{"formula": "NaSrP", "sg": "#189", "xc": "HSE06", "calculated energy gap [eV]": 2.00}
{"formula": "AgSbTe", "sg": "#62", "xc": "HSE06", "remark": "without spin-orbit coupling", "calculated energy gap [eV]": 0.14}
{"formula": "P", "sg": "#12", "xc": "HSE06", "calculated energy gap [eV]": 3.37, "expt.": "P (black phosphorus (orthorhombic), Cmce): band gap = 0.33 eV (4.4 K, scanning tunneling spectroscopy)"}
{"formula": "K2CuP", "sg": "#63", "xc": "HSE06", "calculated energy gap [eV]": 1.88}